{"compound": "γ-magnesium orthogermanate", "system": "beryllium-for-magnesium substitution, 1 in 8", "experimental value": "Mg2GeO4 (spinel, Fd-3m): optical gap 5.1 eV (film, spectroscopic ellipsometry)", "method": "PBEsol", "theoretical widest gap near the Fermi level [eV]": 2.808, "theoretical gap between filled and empty levels [eV]": 2.808}
{"compound": "LaNiO6I", "space_group": "P312", "system": "(11-20) surface, 5.2 Å film", "method": "r2SCAN", "theoretical band gap [eV]": 0.61}
{"compound": "LaSrNaBr6", "space_group": "P3", "system": "neutral hydrogen in an interstitial position, 27-atom cell, from the pure elements", "method": "PBEsol", "formation energy [eV]": 2.10}
{"compound": "Al3Ga2Mg2", "space_group": "C2/m", "method": "PBEsol", "remark": "without LO-TO splitting", "highest zone-center phonon frequency [cm⁻¹]": 319}
{"compound": "Cu2Ti3O (001)", "space_group": "P4132", "system": "5.0 Å film", "method": "PBEsol", "theoretical band gap [eV]": 0.00}
{"compound": "Au6La", "space_group": "C2/c", "system": "neutral lanthanum-site vacancy, 28-atom cell, Au-rich", "method": "BEEF-vdW", "remark": "doubtful: it includes the strain energy of another functional's geometry", "formation energy [eV]": 0.65}
{"compound": "AgAuMg2Ba (100)", "space_group": "I4mm", "system": "8.9 Å film", "method": "mBEEF", "theoretical band gap [eV]": 0.00}
{"compound": "Zn7MgS5Te3", "space_group": "Cm", "system": "mercury-for-zinc substitution (site 4 of 7), 1 in 14", "method": "vdW-DF3-opt2", "remark": "doubtful: it includes the strain energy of another functional's geometry", "substitution energy [eV]": 1.36}
{"compound": "GaInSSe", "space_group": "C2/m", "system": "lead-for-gallium substitution, 1 in 6", "method": "rVV10", "remark": "doubtful: the moment doesn't fit the electron count, so bands are partly filled on this k-mesh", "net spin moment of the cell [μB]": 0.844, "largest spin moment on one atom [μB]": 0.134}
{"compound": "GdCrO3 (gadolinium chromite)", "space_group": "Pnma", "system": "(001) surface plane, 10.5 Å film", "experimental value": "GdCrO3 (Pnma): optical gap 3.21 eV (from a Tauc plot for a direct gap, at an unstated temperature, by diffuse reflectance, on a powder)", "method": "PBEsol", "remark": "not the ground state", "theoretical band gap [eV]": 0.39}
{"compound": "YbNi4B", "space_group": "P6/mmm", "system": "Pd substituting for Ni (6-fold site), 1 in 24", "method": "r2SCAN", "remark": "4f moments left out", "density of states within about 0.4 eV of the Fermi level [states/eV per atom]": 0.737, "net spin moment of the cell [μB]": 0.000, "largest spin moment on one atom [μB]": 0.001}
{"compound": "Y3Sb2Te", "space_group": "P-3m1", "system": "(11-20) surface, 8.6 Å film", "method": "r2SCAN+D3(BJ)-ATM", "work function [eV]": 3.48}
{"compound": "AgNiCa2C", "space_group": "P4/mmm", "system": "neutral calcium-site vacancy, 30-atom cell", "method": "LDA", "density of states within about 0.4 eV of the Fermi level [states/eV per atom]": 0.390}
{"compound": "ScYN2", "space_group": "Pmmm", "method": "HSEsol", "hole mass (harmonic mean over directions) [m_e]": 0.353}
{"compound": "RhIrNb2", "space_group": "P4/mmm", "system": "tantalum-for-niobium substitution, 1 in 16", "method": "PBEsol", "substitution energy [eV]": -0.13}
{"compound": "Na2TaNbO6", "space_group": "R3", "method": "LDA", "mean electron effective mass [electron masses]": 0.62}
{"compound": "TaTi2Sc3N6", "space_group": "C2/m", "system": "tungsten-for-titanium substitution, 1 in 6", "method": "PBEsol", "substitution energy [eV]": 3.09}
{"compound": "Pb2K2AsSb (11-20)", "space_group": "P3m1", "system": "4.4 Å film", "method": "HSE06", "ionization potential [eV]": 2.76}
{"compound": "Mo8V", "space_group": "I4/mmm", "system": "neutral vanadium antisite on the molybdenum site (next to 8 Mo), 27-atom cell, Mo-rich", "method": "r2SCAN", "formation energy [eV]": 0.03}
{"compound": "Pt4Rh7Ru", "space_group": "P-3m1", "system": "aluminum-for-platinum substitution (site 1 of 2), 25% Al", "method": "TPSS", "density of states within about 0.4 eV of the Fermi level [states/eV per atom]": 1.230}
{"compound": "TaMo4", "space_group": "I4/mmm", "system": "neutral O interstitial, 25-atom cell", "method": "PBEsol", "remark": "doubtful: the cell isn't fully relaxed", "density of states within about 0.4 eV of the Fermi level [states/eV per atom]": 0.534}
{"compound": "CoFeTaTi", "space_group": "F-43m", "method": "PBEsol+DMFT", "largest lasting moment of a d shell in the paramagnet [μB]": 0.660, "largest instantaneous moment of a d shell [μB]": 1.784, "mass enhancement of the quasiparticles": 1.883}
{"compound": "tetragonal strontium hafnate", "space_group": "I4/mcm", "system": "tungsten-for-hafnium substitution, 1 in 6", "method": "r2SCAN", "net spin moment of the cell [μB]": 2}
{"compound": "K2CuO2", "space_group": "I4/mmm", "method": "PBEsol", "bulk modulus [GPa]": 33}